First-principles data

Compound	Symmetry	Case	Theory	Remark	Result	observed
Ni3PtSiGe3	Pm	-3% equibiaxial strain in (001), other strain components zero	PBEsol	-	mean NN distance 2.305 Å; min. Si–1NN distance 2.199 Å; d_max from Si to its first coordination shell 2.395 Å	-
Ge2Sn3SiN8	Pm	-	r2SCAN	-	min. N–1NN distance 1.729 Å; d_max from N to its first coordination shell 2.092 Å	-
AlScO3	R32	-	r2SCAN	doubtful: it includes the strain energy of another functional's geometry	ΔEf -3.5 eV/atom	-
ReTiSi	P-62m	-	r2SCAN	-	mean atomic volume 14 A^3/atom	-
LiHS	Pmc21	-1% uniaxial strain along [010]	PBE+D3(BJ)	-	mean atomic volume 15 A^3/atom	unstrained LiHS (Pmc21): volume = 15.81 Å³/atom (diffraction)
SnZnO2	P4mm	-	PBE+D3(BJ)	doubtful	effective mass of electrons 0.32 m0	-
TiSnLaKO6	F-43m	-	PBEsol	doubtful	average distance from the Sn site to its 6 nearest neighbors 2.033 Å	-
Al2BeP2S	P-6m2	-	PBE	-	calculated lowest direct band-gap energy E_dir 1.005 eV	-